Calculated properties

HSE06 run on ordered MoS0.5Te1.5 (space group P3m1), neutral molybdenum vacancy (V_Mo) (next to 3 S and 3 Te), 24-atom supercell (remark: doubtful: the moment doesn't fit the electron count, so bands are partly filled on this k-mesh) finished: calculated gap between filled and empty levels = 0.000 eV, net spin moment of the cell = 1.5 μB, largest spin moment on one atom = 0.438 μB
PBE+D3(BJ) run on Sb2S3 (space group Pnma), two-dimensional crystal, thickness of 2 layers finished: cleavage energy = 0.58 J/m2
r2SCAN run on Rb2PdC2 (space group P-3m1) finished: calculated band gap = 1.66 eV; vs experiment: optical gap 2.77 eV (at the absorption edge's inflection point, at an unstated temperature, by diffuse reflectance, on a powder)
PBE run on ordered CdSe0.25Te0.75 (space group Cm) finished: calculated band gap = 0.38 eV
SevenNet-l3i5 (machine-learned potential) run on L12 Fe3Pd (space group Pm-3m), (111)-oriented surface, film thickness 8.5 Å finished: surface energy = 1.45 J/m2
PBE run on Fe2NiSi (space group F-43m), (110)-oriented surface, film thickness 5.9 Å finished: net magnetic moment = 1.21 μB/atom
rev-vdW-DF2 run on GeBiSbTe4 (space group R3m), two-dimensional crystal, thickness of 2 layers finished: cleavage energy = 0.36 J/m2
PBEsol run on C15 HfZn2 (space group Fd-3m), neutral B interstitial, 24-atom cell finished: density of states within about 0.4 eV of the Fermi level = 0.742 states/eV per atom
PBE0@PBE run on ordered Ga1.5Al0.5O3 (space group Cm) finished: calculated widest gap near the Fermi level = 4.911 eV, calculated gap between filled and empty levels = 4.911 eV; vs experiment: Ga1.5Al0.5O3 (alloy, monoclinic beta, C2/m): band gap 5.15 eV (film, XPS energy loss onset)
r2SCAN run on ordered Sn0.25Si0.25Ge0.5 (space group P3m1), (11-20)-oriented surface, H-terminated 8.2 Å slab finished: calculated band gap = 1.48 eV
LDA run on rock-salt ScN, (001)-oriented surface, film thickness 17.9 Å finished: density of states within about 0.2 eV of the Fermi level = 0.022 states/eV per atom
PET-MAD-S 1.6+D3(BJ) (machine-learned potential) run on ordered InSe0.5S0.5 (space group R3m) finished: volume = 27.7 Å³/atom